Simulation summary

| formula | space group | case | measured | functional | V/N [A^3/atom] |
|---|---|---|---|---|---|
| scheelite-type yttrium arsenate | - | - | YAsO4 (I41/amd): volume = 12.40 Å³/atom (diffraction) | PBEsol | 11.6 |
| RuCo₂NiSi₈ (ruthenium cobalt nickel silicide) | R3m, no. 160 | at 5 GPa | - | GFN1-xTB (tight binding) | 14.1 |
| Hf3SnO8 | P-4m2 | - | - | MACE-MPA-0 (machine-learned potential) | 11.4 |
| rubidium graphite | P6/mmm, no. 191 | +2% biaxial strain in the (0001) plane | - | PBE | 14.1 |
| yttrium niobate | Cmmm, no. 65 | at 3 GPa | YNbO4 (C2/c) at ambient pressure: volume = 12.22 Å³/atom (diffraction) | PBE | 13.2 |
| demicheleite-(I) (BiSI) | Pnma | - | volume = 29.62 Å³/atom (diffraction) | r2SCAN+rVV10 | 31.0 |
| W₂S₃Se | P3m1, no. 156 | - | - | rVV10 | 19.3 |
| Mn₃Cd₃O₈ (manganese cadmium oxide) | C2/m, no. 12 | +1.5% uniaxial strain along [010] | - | PBEsol | 12.0 |